Calculated properties

HSEsol predicts that tetradymite-type Sb2SeTe2 ((11-20) biaxial strain, ε = -1%) has a calculated band gap Eg of 0.2 eV. In the lab, unstrained Sb2SeTe2 (R-3m) shows a band gap of 0.34 eV (296 K, optical transmission).

TASK predicts that CsRbMnCl4Br2 [I-4m2] has a calculated band gap Eg of 0.9 eV.

rev-vdW-DF2 predicts that Sn2SSe [Pmc21] has a calculated band gap Eg of 0.6 eV.

SCAN+rVV10 predicts that Al2ZrO5 [Cmcm] has a calculated band gap Eg of 5.3 eV.

PBE0 gives In4BiAs2Sb [C222] (C222 site ordering) (remark: doubtful: the k-mesh, or the interpolation on it, may be too coarse) a calculated band gap Eg of 0.6 eV.

HSE gives Ni4AuAl3 [P4/mmm] a calculated band gap Eg of 0.0 eV.

PBEsol+D3(BJ) gives Ca2Al2Te5 [P-3m1] a calculated band gap Eg of 0.5 eV.

r²SCAN predicts that Sc4ZrS [C2/c] (at p = 0.5 GPa) has a calculated band gap Eg of 0.0 eV.

HSE predicts that MnZnGa4O8 [F-43m] has a calculated band gap Eg of 2.8 eV.

r2SCAN-L gives BeLi2GeSe4 [Ama2] a calculated band gap Eg of 0.0 eV.

DD-r2SCANH gives Zr2SiGeO8 [Pmma] a calculated band gap Eg of 3.9 eV.

WC predicts that ScInAl2O6 [Cm] has a calculated band gap Eg of 3.0 eV.